DFT results

With PET-OMat-S (machine-learned potential), we obtain for tetragonal NiFe2O3 (I4/mmm) a softest optical mode frequency at q = 0 (negative if unstable) of 131.6 cm^-1. With GGA-PBEsol, we obtain for the (010) surface of Ni2Ge (Pnma) (3.8 Å film) an E_vac − EF of 4.80 eV. Calculations on the (11-20) face of trigonal MoCrCN (P3m1) (5.6 Å thick) with r²SCAN (remark: doubtful) yield a density of states N(E) averaged over approximately EF ± 0.2 eV of 0.656 states/eV per atom. Calculations on α-cadmium indium selenide with GGA-PBE yield an average volume per atom of 30.3 Å3/atom. Calculations on Sb_Bi in C15 BiAu2 (substituted fraction x = 1/8) with GGA-PBEsol yield an a-axis lattice constant of 7.930 Å, an average bond length at the dopant site (16 nearest neighbors) of 3.314 Å and a ΔV/V (per-atom volumes) of -0.361 %. With PW91, we obtain for the (0001) face of trigonal Ir2Co (P-3m1) (19.1 Å thick) an E_vac − EF of 5.26 eV. With DFT-LDA, we obtain for a sheet of As2Se3 (C2/m) (1 layer) an ionisation energy of 5.11 eV. Calculations on a two-dimensional structure of rhombohedral WSSe (R3m) (4-layer slab) with PBE+D3(BJ) (remark: doubtful) yield an E_vac − E_CBM of 5.56 eV. Calculations on Ga substituting for Al in Ni12Al2BiSb (Fmm2) (1 in 4) with GGA-PBEsol yield a ΔE_sub of 0.45 eV. Calculations on trigonal ordered Si0.5Ge0.25Sn0.25 (P3m1) with TPSS yield a density of states N(E) averaged over approximately EF ± 0.4 eV of 0.075 states/eV per atom. Calculations on PdNiBi2 (P-3m1) with PET-OMat-S (machine-learned potential) yield a formation energy of -0.15 eV/atom. With r²SCAN+D3(BJ), we obtain for orthorhombic Si2GeO6 (C222) (remark: doubtful: the cell and its end members may not have kept one structure) a SiO2–GeO2 mixing energy (P6222 endmembers as reference) of 3.770 meV/atom. With PBE+D3(BJ), we obtain for a sheet of CuAl2S4 (R3m) (2 layers) a density of states N(E) averaged over approximately EF ± 0.2 eV of 0.303 states/eV per atom. With HSE06@PBE, we obtain for trigonal ordered Ge0.25Sn0.5Si0.25O2 (P3) a calculated band-gap energy of 4.31 eV. Calculations on spinel magnesium indate (Fd-3m) with GGA-PBE yield a formation energy of -1.80 eV/atom. Calculations on a two-dimensional structure of rhombohedral GST-124 (R3m) (1 ML) with r²SCAN+rVV10 yield a cleavage energy of 0.33 J m⁻². Calculations on neutral V_Zr in orthorhombic ZrHf2CN2 (Imm2) (30-atom supercell, elemental reference states) with r²SCAN yield a ΔEf of 3.84 eV. Calculations on the (110) surface of rock-salt LiCl (Fm-3m) (14.3 Å film) with PBE+D3(BJ) yield an E_vac − E_CBM of 1.53 eV. Calculations on orthorhombic La2Be3As2P2 (Amm2) with HSE yield a calculated band-gap energy of 0.00 eV. With PET-OMat-S (machine-learned potential), we obtain for Mg3SnPb2S3Se3 (Cm) an average volume per atom of 23.6 Å3/atom. With HSE06@PBE, we obtain for a two-dimensional structure of orthorhombic diantimony triselenide (Pnma) (3-layer slab) an ionisation energy of 5.25 eV. In the lab, Sb2Se3 (orthorhombic, Pbnm setting, Pnma) shows an ionisation energy of 5.13 eV ((100) face, XPS valence band edge and secondary electron cut-off). With r²SCAN, we obtain for neutral Ge_Sn in monoclinic SnGe2SeTe2 (Cm) (24-atom supercell, elemental reference states) a ΔEf of 0.45 eV. Calculations on the (001) surface of Pt2Ge3 (Pnma) (9.3 Å film) with GGA-PBE (remark: doubtful: it includes the strain energy of another functional's geometry) yield a surface energy of 1.13 J m⁻². Calculations on the (10-10) face of trigonal Sn2ZnNi (P-3m1) (14.4 Å thick) with r²SCAN yield an E_vac − EF of 4.47 eV. Calculations on neutral Si_Ti in orthorhombic Hf2TiSi6 (C222) (36-atom supercell, elemental reference states) with GGA-PBE (remark: doubtful: it includes the strain energy of another functional's geometry) yield a ΔEf of 3.58 eV. With r²SCAN, we obtain for a neutral V vacancy in rutile VO2 (P42/mnm) (24-atom cell) (remark: doubtful) a density of states N(E) averaged over approximately EF ± 0.4 eV of 0.399 states/eV per atom. With r²SCAN+rVV10, we obtain for a two-dimensional structure of monoclinic MoSnSSe3 (Cm) (2-layer slab) a calculated band-gap energy of 0.00 eV. Calculations on the (11-20) surface of Ag2ClBr (R-3m) (6.1 Å film) with HSE06@PBE yield an ionisation energy of 6.63 eV. Calculations on rhombohedral Al3ZnC3 (R3m) with GGA-PBE (remark: doubtful) yield a density of states N(E) averaged over approximately EF ± 0.4 eV of 0.384 states/eV per atom. With r²SCAN, we obtain for the (11-20) face of trigonal GaIn2P3 (P3m1) (6.1 Å thick) an E_vac − E_CBM of 4.62 eV. With r²SCAN, we obtain for a neutral B interstitial in Ti2ReB2 (P4/mbm) (30-atom cell) a density of states N(E) averaged over approximately EF ± 0.4 eV of 0.271 states/eV per atom. With GGA-PBEsol, we obtain for a neutral Ge interstitial in GeSi7 (R3) (32-atom cell) a maximum host-atom displacement of 0.999 Å.